Within SevenNet-0 (machine-learned potential), orthorhombic Ag2 S3 Ti1 in Cmc21 is found to have an average volume per atom of 22.9 A^3/atom.
tetragonal Al1 Nb1 O6 Pb2 in P4/mmm was studied in MACE-MPA-0 (machine-learned potential) (remark: without LO-TO splitting), where its highest phonon wavenumber at q = 0 (without LO–TO splitting) equals 655 cm^-1.
rhombohedral Li1 O6 P2 Ru1 in R3 was studied in DFT (r2SCAN), where its ΔE_f equals -1.50 eV/atom.
TiPd5P in P4/mmm was studied in mBEEF, where its DOS within ~0.2 eV of E_F equals 0.526 states/eV per atom.
monoclinic Ca1 Na2 S1 Sn1 Te3 in Cm was studied in vdW-DF (remark: doubtful: it includes the strain energy of another functional's geometry), where its ΔE_f equals -0.93 eV/atom.
monoclinic Eu4 Pt1 in P2/m was studied in PET-OMat-S (machine-learned potential), where its lowest zone-center optical phonon frequency (negative if imaginary) equals 33.59 cm^-1.
hexagonal Cs1 Rb1 Sc2 Se4 in P-6m2 was studied in PET-MAD-S 1.6 (machine-learned potential), where its ΔE_f equals -1.86 eV/atom.
Within DFT-PBEsol, monoclinic Cd3 Pb1 S1 Se2 Te1 in Cm is found to have an electron effective mass m* of 0.27 m_e.
cubic antiperovskite Sr3GeO was studied in DFT (r2SCAN), where its average volume per atom equals 25.7 A^3/atom. In experiments on Sr3GeO (Pnma), the volume is 25.73 Å³/atom (diffraction).
Within r2SCAN+SOC, triclinic Al2 Cd2 S6 Zn1 in P1 is found to have a theoretical band gap of 2.69 eV.
Within hybrid DFT (HSE06), Ta2RhRu in P4/mmm is found to have a DOS within ~0.2 eV of E_F of 0.707 states/eV per atom, a shear modulus (VRH average) of 59.11 GPa, a modulus of elasticity (Hill average) of 165.0 GPa, a stiffness matrix element C11 of 397.3 GPa, a stiffness matrix element C12 of 178.7 GPa and a stiffness matrix element C13 of 206.9 GPa.
monoclinic Ge3 Mo1 Si1 Ti1 in C2 was studied in DFT (r2SCAN), where its DOS within ~0.2 eV of E_F equals 0.401 states/eV per atom.
InGaBi2 in P3m1 was studied in hybrid DFT (HSE06), where its theoretical band gap equals 0.00 eV.
Within PET-OMat-S (machine-learned potential), cubic Ir1 Mg1 Ni1 Zr1 in F-43m (remark: without LO-TO splitting) is found to have a highest phonon wavenumber at q = 0 (without LO–TO splitting) of 293 cm^-1.
rhombohedral Pb4 S1 Se1 Te2 in R3m was studied in HSE03 (remark: doubtful), where its electron effective mass m* equals 0.15 m_e.
hexagonal B4 Sc1 Y1 in P6/mmm was studied in hybrid DFT (HSE06), where its stiffness matrix element C33 equals 390.8 GPa, its stiffness matrix element C44 equals 184.0 GPa, its Voigt-Reuss-Hill Poisson ratio ν_VRH equals 0.117, its longitudinal sound speed in the polycrystalline material equals 9.879 km/s, its aggregate shear-wave velocity V_S equals 6.504 km/s and its Debye temperature (elastic) equals 954.7 K.
Within PET-OMAD-S+D3(BJ) (machine-learned potential), B4PAsSb2 in R3m (+0.5% uniaxial strain along [11-20]) is found to have an average volume per atom of 14.8 A^3/atom.
tetragonal Cu1 In1 S4 Sn1 in I-4 was studied in DFT (r2SCAN), where its average volume per atom equals 23.8 A^3/atom.
Within DFT-PBEsol, YGaAl3N5 in Imm2 (+1.5% biaxial strain in the (100) plane, other dimensions held) is found to have an ε_s of 11.1.
Ni2In-type MnCoGe ([11-20] axis strained uniaxially by +3%) was studied in hybrid DFT (HSE06), where its average volume per atom equals 13.5 A^3/atom.
Within PET-OMat-S (machine-learned potential), Ti4Si2CN in P-3m1 is found to have a bulk modulus of 174 GPa.
Within hybrid DFT (HSE06), tetragonal Lu1 Mn1 N1 O1 in P4/mmm (remark: not the ground state) is found to have a largest local spin magnetic moment μ_spin of 4.417 μ_B.
Within DFT (r2SCAN), frankdicksonite (BaF2) (remark: without LO-TO splitting) is found to have a highest phonon wavenumber at q = 0 (without LO–TO splitting) of 245 cm^-1. In the lab, it shows a highest zone-centre phonon of 240.9 cm⁻¹ (fluorite, single crystal, 300 K, Raman spectroscopy).
rhombohedral Al3 La1 Pt4 in R-3m (ε_biax = +0.75% in the (11-20) plane) was studied in optB88-vdW, where its theoretical band gap equals 0.00 eV.